At the LDA level, TaCo$_2$ (Fd$\bar{3}$m) (+1% equibiaxial strain in (111)) shows a magnetic moment of 0.16 μB per atom.
At the r2SCAN level, Sr$_6$Ru$_2$MnO$_{12}$ (C2/m) shows a magnetic moment of 0.43 μB per atom.
At the revPBE level, NiCu (Pm$\bar{3}$m) shows a magnetic moment of 0.11 μB per atom.
According to r2SCAN, MnSiN$_2$ (Cm) (uniaxial strain ∥ [001]: -4.5%) has a magnetic moment of 0.00 μB per atom.
According to PBE, FeCoPdNi (Pmmm) (uniaxial strain ∥ [010]: -3%) has a magnetic moment of 1.40 μB per atom. Experimentally, unstrained Fe0.25Co0.25Ni0.25Pd0.25 (alloy, Fm-3m) has a saturation moment per atom of 1.458 μB (50 K, isothermal magnetization curve).
According to LDA, CrSe2 (P-3m1) (+0.75% biaxial strain in the (0001) plane) has a magnetic moment of 0.72 μB per atom.
At the PBEsol level, LaRuFe$_2$O$_6$ (R3) shows a magnetic moment of 0.10 μB per atom.
At the PBE level, Nb$_5$Cr$_4$Ni$_4$Ge (I4/mcm) shows a magnetic moment of 0.00 μB per atom.
According to PBE, Co2NiIn (I4/mmm) has a magnetic moment of 0.83 μB per atom.
At the PBEsol level, Mn$_2$RhCoGe$_2$ (P$\bar{6}$m2) shows a magnetic moment of 1.01 μB per atom.
At the WC level, ordered K0.5Rb1.5NiO2 (No. 38) (-1.2% (001) biaxial strain) shows a magnetic moment of 0.40 μB per atom.
According to PBE, Fe7Co4Ni3 (Pm) has a magnetic moment of 1.87 μB per atom.